DFT results

## K3In13As10 in R3m
r2SCAN+rVV10 results
crystallographic density D_x: 5.17 g/cc
E_hull (compound itself excluded from the hull): 71 meV per atom
energy of cohesion: 2.93 eV per atom

## Hf5Se8 in C2/m
r2SCAN+rVV10 results
magnetic moment per atom: 0.00 μB per atom

## Ni4CoSi10 in I4/m
r2SCAN meta-GGA results
rigidity modulus: 82 GPa
elastic modulus: 213 GPa

## IrSnCdO6 in P312
r2SCAN meta-GGA results
atomic volume: 12.7 Å^3/atom

## chalcopyrite LiInTe2 in I-42d
rev-vdW-DF2 results
magnetic moment per atom: 0.00 μB per atom

## HfLu4O8 in Cmcm
r2SCAN meta-GGA results
crystallographic density D_x: 8.38 g/cc
E_hull (compound itself excluded from the hull): 81 meV per atom
energy of cohesion: 7.35 eV per atom

## Ni3GeSi5 in P3m1
r2SCAN meta-GGA results
crystallographic density D_x: 5.36 g/cc
E_hull (compound itself excluded from the hull): 45 meV per atom
energy of cohesion: 4.86 eV per atom
electronic DOS g(E_F): 0.26 per eV per atom

## Mg2Na2N in R-3m
anisotropic Eliashberg theory in r2SCAN results
anisotropic Migdal–Eliashberg critical temperature T_c calculated with r²SCAN: 0.0 K

## BeLiSb in P6_3mc
r2SCAN meta-GGA results
crystallographic density D_x: 4.50 g/cc
E_hull (compound itself excluded from the hull): 15 meV per atom
energy of cohesion: 2.97 eV per atom

## Zn2Mg2SrBaP4 in P-3m1
r2SCAN+rVV10 results
crystallographic density D_x: 3.91 g/cc
E_hull (compound itself excluded from the hull): 24 meV per atom
energy of cohesion: 3.52 eV per atom

## AlLiSi2P4 in I-4
HSE06 hybrid DFT results
calculated E_gap: 1.95 eV

## Ba3Ga2Ge2 in Immm
r2SCAN meta-GGA results
rigidity modulus: 24 GPa
elastic modulus: 59 GPa

## SnHfC6 in P6_3mc
r2SCAN meta-GGA results
atomic volume: 18.6 Å^3/atom

## GaInZnGeAs4 in I-4
G₀W₀@r2SCAN results
N_v*K* (electrons, G_0W_0): 0.9
m_e* (G0W0, lightest direction): 0.05 mₑ
G0W0 electron effective mass along the heaviest direction: 0.06 mₑ
assured electron complexity factor (G0W0): 0.9
assured G0W0 electron DOS effective mass: 0.05 mₑ

## Be2B2O5 in Imm2
HSEsol results
calculated E_gap: 7.52 eV

## LiGeTaO5 in P2_1/c
r2SCAN+rVV10 results
rigidity modulus: 50 GPa
elastic modulus: 129 GPa

## ilmenite-type LiAsO3
HSE06 hybrid DFT results
atomic volume: 9.5 Å^3/atom
observed: volume 9.48 Å³/atom (diffraction)

## BiGa2NaKSb7 in Pmn2_1
r2SCAN+rVV10 results
rigidity modulus: 17 GPa
elastic modulus: 41 GPa

## (211)-oriented Cu5S2Cl3 surface in C2
DFT (PBEsol) results
specific surface energy: 0.22 J/m²

## Na4CdP2 in Cc
HSE06 hybrid DFT results
calculated E_gap: 1.23 eV

## LiNa5B6O12 in C2, temperature: 300
Boltzmann equation in r2SCAN results
average phonon linewidth-to-frequency ratio at 300 K from the Boltzmann transport equation with r2SCAN: 12.20 %

## In4Os2Sc5 in Pbam
r2SCAN+rVV10 results
signed spin polarisation of the current (majority +, minority −): 0.00 %
Fermi velocity (RMS average): 3.94 10⁵ m/s
min. plasma freq. over all directions: 2.13 eV
ρ_0λ: 20.0 10⁻¹⁶ Ω m²
resistivity × electron MFP, best axis: 12.4 10⁻¹⁶ Ω m²
ρ × λ (worst-case axis): 37.9 10⁻¹⁶ Ω m²

## LaBaTlSi3O9 in P-1
HSE06 hybrid DFT results
HSE06 lattice thermal conductivity along the most conductive direction at 300 K: 1.16 W/m-K

## ZnGaO4B in Pnma, carriers: electrons
HSE06 hybrid DFT results
min[E_CB2(k) − E_CB1(k)] for k near the CBM (HSE06): 1.85 eV
HSE06 minimum same-k energy spacing from the lowest conduction band to the next near the conduction band minimum (up to 5 eV): 1.85 eV

## AgZnPSe4 in I-4
r2SCAN+rVV10 results
calculated direct band gap: 2.03 eV

## LiK2AsO4 in C2/m, temperature: 300
Boltzmann equation in PET-MAD, on a structure that the potential relaxed and DFT didn't results
mean phonon thermal conductivity κ_ph at 300 K from the Peierls-Boltzmann equation with a learned interatomic potential: 1.33 W/m-K
largest eigenvalue of the κ_l tensor at 300 K (MLIP + BTE): 1.60 W/m-K
LTC in the most thermally resistive direction at 300 K from the phonon Boltzmann equation with MLIP force constants: 1.02 W/m-K
MLIP-based Boltzmann-transport lattice thermal conductivity anisotropy (highest/lowest direction) at 300 K: 1.56
mean phonon thermal conductivity κ_ph at 300 K for isotopically pure material (Boltzmann transport, machine-learned force field): 1.33 W/m-K
mean relative phonon linewidth at 300 K (BTE, machine-learning potential): 5.10 %

## In2Ag2SeS3 in C2
r2SCAN meta-GGA results
ion-clamped dielectric constant (r²SCAN): 7.00

## Al2CuO4 in I4_1/amd
r2SCAN+U results
thermal-conductivity-weighted median phonon mean free path Λ_50 at 300 K (Boltzmann transport, r2SCAN with Hubbard U): 7.9 nm
Γ_4ph/Γ_total of heat-carrying phonons at 300 K (r2SCAN+U, BTE): 9.3 %

## V4N3 in I4/mmm
r2SCAN meta-GGA results
crystallographic density D_x: 6.16 g/cc
E_hull (compound itself excluded from the hull): 93 meV per atom
energy of cohesion: 5.87 eV per atom
electronic DOS g(E_F): 0.54 per eV per atom

## (010)-oriented Li2Sn(OH)6·2H2O surface in P2_1/c
r2SCAN+rVV10 results
E_vac − E_VBM: 6.54 eV

## LiAs3O8 in Cmmm
r2SCAN meta-GGA results
calculated E_gap: 1.14 eV

## TcMoW2 in Fm-3m
r2SCAN meta-GGA results
magnetic moment per atom: 0.00 μB per atom